crystal & symmetry & case & experiment & method & result \\
\hline
defect chalcopyrite mercury gallium selenide & I$\bar{4}$, No. 82 & - & - & PET-OMat-S (machine-learned potential) & Hill shear modulus 18.42 GPa; isotropic Young's modulus in the Voigt–Reuss–Hill (VRH) scheme 46.18 GPa; second-order elastic constant C$_{11}$ 46.27 GPa; second-order elastic constant C$_{12}$ 20.92 GPa; second-order elastic constant C$_{13}$ 24.97 GPa; second-order elastic constant C$_{33}$ 47.09 GPa \\
titanium(IV) sulfide & Fd$\bar{3}$m, No. 227 & cell parameters taken from SnS$_2$ & TiS2 (P-3m1): band gap = 0.3 eV (give or take 0.1, an indirect gap, at an unstated temperature, by angle-resolved photoemission, on a nearly stoichiometric sample) & TPSS & calculated electronic band gap 0.00 eV \\
Pb2SbF & P4/mmm & on the lattice of Ba2SbF & - & r2SCAN & density of states within about 0.2 eV of the Fermi energy 0.233 states/eV per atom; Fermi velocity averaged over the Fermi surface 4.236 10⁵ m/s \\
Ta$_5$N$_6$ & P6$_3$/mcm, No. 193 & +3% (10$\bar{1}$0) biaxial strain & unstrained Ta5N6 (P63/mcm): a = 5.176, c = 10.353 Å (diffraction) & PBEsol & lattice parameter c 10.66 Å; crystal density 13.14 g/cm³; mean distance to the closest neighbouring atom 2.152 Å; shortest N–X distance (X in the first shell) 2.134 Å; longest center-to-vertex distance in the N coordination polyhedron 2.234 Å; lattice strain perpendicular to the (10$\bar{1}$0) planes -1.793 % \\
BST50 & Fm$\bar{3}$m, No. 225 & - & - & rigid-ion Morse (force field) & V/N 12.5 A^3/atom \\
zirconium monobromide & R$\bar{3}$m, No. 166 & +0.8% (0001) biaxial strain & - & vdW-DF-cx & Fermi velocity averaged over the Fermi surface 1.752 10⁵ m/s; energy relative to the unstrained structure 1.401 meV atom⁻¹; mean biaxial stress (tension positive) 1.179 GPa \\
Ga$_2$AlAs$_3$ & Imm2, No. 44 & - & - & GFN1-xTB (tight binding) & lowest Γ-point phonon frequency excluding acoustic modes (imaginary reported as negative) 60.41 1/cm \\
InGaO$_3$ & R3c, No. 161 & (10$\bar{1}$0)-plane biaxial strain: +2%, cell clamped out of plane & unstrained InGaO3 (β-Ga2O3 type, C2/m): band gap = 3.3 eV (approximate) & PBE+D4 & calculated electronic band gap 1.41 eV \\
ordered Sn$_{0.5}$Ge$_{0.5}$Te & Cm, No. 8 & [001], [010] shear strain component = +1.2% & - & HSE06 & calculated electronic band gap 0.45 eV \\
Hf$_2$ZrS$_2$Se$_4$ & - & ultrathin sheet, isotropic in-plane strain of -2% & - & HSE06@PBE & calculated electronic band gap 1.23 eV \\
rhombohedral antimony & R$\bar{3}$m, No. 166 & -1.2% (0001) biaxial strain & unstrained Sb (R-3m): volume = 30.14 Å³/atom (diffraction) & PBE+D3 & V/N 31.1 A^3/atom \\
CaPd$_5$ & P6/mmm, No. 191 & - & - & LDA & density of states within about 0.2 eV of the Fermi energy 0.823 states/eV per atom \\